Task: estimate the hybrid DFT (HSE06) result for Sn substituting for Bi in K2AgBi in Cmcm (1 in 8) (remark: doubtful).
Answer: calculated widest gap near the Fermi level 0.646 eV and calculated gap between filled and empty levels 0.646 eV

Task: estimate the DFT (PBEsol) result for a substitutional Zr impurity at the Nb site (ZrNb) in Co4RuNb in F-43m, no. 216 (1 out of 4).
Answer: substitution energy -0.40 eV

Q: What does DFT (r2SCAN) give for In2TiTa5 in I4/mmm, no. 139?
A: The density of states within about 0.4 eV of the Fermi level is 0.692 states/eV per atom and the energy of mixing from Ti3In and Ta3In in the P4/mmm structure is 59.65 meV/atom.

Q: What does hybrid DFT (HSE06) give for ZnCd2S3(10-10) in P63mc, no. 186 (6.9 Å thin film)?
A: The electron affinity is 3.75 eV.

Q: What does DFT-LDA give for the neutral H interstitial (H_i) in GaAl in R-3m, no. 166 (-1.5% equibiaxial strain in (0001) ∥ cubic {111}, supercell size: 32 atoms)?
A: The density of states within about 0.4 eV of the Fermi level is 0.387 states/eV per atom.

Q: What does r²SCAN+D3(BJ) give for a nanosheet of Sn2GeS2Se4 in C2/m, no. 12 (2-layer)?
A: The ionization potential is 6.23 eV.

Q: What does DFT (PBEsol) give for In2PSb in I-42d?
A: The elastic constant C44 is 34.07 GPa, the Poisson's ratio (Hill average) is 0.292, the Vickers hardness (empirical estimate) is 3.854 GPa, the longitudinal speed of sound in a polycrystal is 4.028 km/s, the transverse speed of sound in a polycrystal is 2.182 km/s and the elastic Debye temperature is 234.3 K.

Q: What does DFT (PBEsol) give for the (001) surface of RuNbO4 in P-421m (11.5 Å film)?
A: The density of states within about 0.2 eV of the Fermi level is 0.388 states/eV per atom.

Task: estimate the DFT (r2SCAN) result for a substitutional Rh impurity at the Cu site (RhCu) in stannite-type SnHgCu2Se4 (1 out of 8) (remark: doubtful: the moment doesn't fit the electron count, so bands are partly filled on this k-mesh).
Answer: net spin moment of the cell 1.031 μB and largest spin moment on one atom 0.555 μB

Measurements on InAg3 (Pm-3m) find a volume of 17.79 Å³/atom (diffraction).
Task: estimate the PET-OMat-S (machine-learned potential) result for InAg3 in Pmmn, no. 59.
Answer: volume 19.0 Å³ per atom

Q: What does DFT-LDA give for a substitutional P impurity at the S site (P_S) (next to 2 Mo and 1 V) in MoTiV2S8 in Pmm2, no. 25 (P doping level: 6.25%)?
A: The density of states within about 0.4 eV of the Fermi level is 0.621 states/eV per atom, the spin polarisation near the Fermi level is 5.79 %, the net spin moment of the cell is 1.519 μB and the largest spin moment on one atom is 0.517 μB.

Task: estimate the AM05 result for A15 AlNb3 in Pm-3n, no. 223.
Answer: density of states within about 0.4 eV of the Fermi level 1.277 states/eV per atom

Q: What does SevenNet-l3i5 (machine-learned potential) give for Fe3LaCa2O9 in P-3m1, no. 164?
A: The highest zone-centre vibration of the computed cell is 526.6 cm⁻¹.

Q: What does hybrid DFT (HSE06) give for MnBi2ZnO6 in R3, no. 146?
A: The lattice constant a is 5.531 Å and the lattice constant c is 13.74 Å.

Q: What does DFT (PBEsol) give for a substitutional Ce impurity at the Mo site (CeMo) (site 1 of 2) in MoN in P63/mmc, no. 194 (1 out of 16)?
A: The density of states within about 0.4 eV of the Fermi level is 0.415 states/eV per atom.

Q: What does hybrid DFT (HSE06) give for Sc3BiSeS5 in P21/m?
A: The calculated band gap is 2.34 eV.